According to DFT-r2SCAN, TiNbO4 in I-4m2 (+1% uniaxial strain along [001]) has a volume of 12 Å³/atom.

At the DFT-r2SCAN level, monoclinic Na₄AuI₂Cl in P2/m shows a volume of 29 Å³/atom.

At the DFT-PBEsol level, tetragonal La₂AlCd in P4/mmm shows a volume of 28 Å³/atom.

As measured, unstrained GaN (P63mc) has a volume of 11.52 Å³/atom (diffraction). According to PET-MAD-S 1.6 (machine-learned potential), zinc-blende GaN in F-43m (-1% biaxial strain in the (110) plane) has a volume of 11 Å³/atom.

At the DFT-PBEsol level, stannite-type Cu₂ZnGeS₄ (+2.4% uniaxial strain along [001]) shows a volume of 18 Å³/atom.

According to DFT-r2SCAN, chalcopyrite CuBSe2 in I-42d has a volume of 17 Å³/atom.

At the vdW-DF2 level, cubic NaBaLaWO₆ in F4̄3m shows a volume of 17 Å³/atom.

According to DFT-PBEsol, monoclinic InGa₃SbAs₃ in Pm has a volume of 25 Å³/atom.

At the DFT-HSE06 level, rhombohedral Ca₃GeN₃ in R3̄ shows a volume of 16 Å³/atom.

Measurements on CaMg2Bi2 (P-3m1) at ambient pressure find a volume of 29.57 Å³/atom (173 K, diffraction). At the DFT-r2SCAN level, CaMg2Bi2 in P-3m1 (at 2 GPa) shows a volume of 29 Å³/atom.

At the HISS level, triclinic CaHgAs in P1̄ shows a volume of 26 Å³/atom.

According to PET-OMat-S (machine-learned potential), trigonal Ga₂Al₂N₃P in P3m1 (+0.8% biaxial strain in the (0001) plane) has a volume of 13 Å³/atom.